Computed values

DFT-PBEsol predicts that BiFeI [Pmn21] (-2.25% uniaxial strain along [001], other dimensions held) has a density of electronic states g(E) within roughly 0.2 eV on either side of the Fermi level of 0.832 states/eV per atom, an electron spin polarization in an energy window around EF of -44.70 % and a highest spin magnetic moment among all atomic sites of 1.719 Bohr magnetons.

DFT-PBE predicts that BaO6PbTi2 [Pmm2] has a maximum distance from Ti to its first-shell neighbors of 2.006 Å.

DFT-PBEsol predicts that LiNbO3-type ZnSnO3 [R3c] has a unit-cell edge length a of 5.283 Å and a lattice parameter c of 14.01 Å. In the lab, it shows a = 5.262, c = 14.003 Å (powder).

DFT-PBEsol predicts that Hg2MgSe6Zn3 [Cc] has an effective mass of electrons of 0.06 mₑ.

DFT-PBEsol gives a sheet of CuSn3O4 a density of electronic states g(E) within roughly 0.2 eV on either side of the Fermi level of 0.098 states/eV per atom.

PBE+D3(BJ) gives In2GaAlSb4 [P3m1] (-3.6% biaxial strain in the (11-20) plane, other dimensions held) a density of electronic states g(E) within roughly 0.2 eV on either side of the Fermi level of 0.022 states/eV per atom, a total energy per atom referenced to zero strain of 31.40 meV atom⁻¹ and a mean in-plane stress σ∥ (positive = tensile) of -4.594 GPa.

LAK predicts that AlAs3In4N2 [C2] has an effective mass of electrons of 0.05 mₑ.

HSE06@PBE predicts that LiNbO3 [C2/m] has a calculated electronic band gap of 5.61 eV. In experiments on LiNbO3 (trigonal, R3c), the band gap is 4.2 eV (single crystal).